First-principles data

* Sb2Se3(010) (space group P2_1/m), film thickness 8.0 Å: LDA ionization energy 5.32 eV; vs observed: Sb2Se3 (orthorhombic, Pbnm setting, Pnma): ionisation energy 5.13 eV ((100) face, XPS valence band edge and secondary electron cut-off)
* Mo4SSe7 (space group R3m), two-dimensional crystal, 1 ML: LDA (remark: doubtful) ionization energy 5.45 eV
* Al3As5GaIn(010) (space group Cm), film thickness 8.1 Å: r2SCAN ionization energy 5.48 eV
* GaIn3P2Sb2(11-20) (space group R3m), film thickness 10.8 Å: LDA ionization energy 4.98 eV
* Ag4O5Te(001) (space group I4/m), film thickness 5.9 Å: HSE06 (remark: doubtful: this k-mesh is coarse for a metal) ionization energy 5.72 eV
* Al2S3 (space group C2/m), (100) surface, 22.3 Å film: PBEsol ionization energy 6.15 eV
* O4Sc4Se4Ti(110) (space group C2/m), film thickness 10.1 Å: AM05 ionization energy 5.38 eV
* FOV(001) (space group P4_12_12), film thickness 12.1 Å: HISS ionization energy 6.17 eV
* InMg2NaSe4(100) (space group I-42m), film thickness 15.6 Å: r²SCAN+D3(BJ) ionization energy 5.73 eV
* AlAsCaO(11-20) (space group P6_3mc), film thickness 3.9 Å: HSE06 ionization energy 5.28 eV
* MoSSe3W (space group P2_1/m), two-dimensional crystal, 1 ML: optB86b-vdW (remark: doubtful) ionization energy 5.68 eV
* AsB3PSb(010) (space group Cm), film thickness 6.8 Å: HSE06 ionization energy 5.83 eV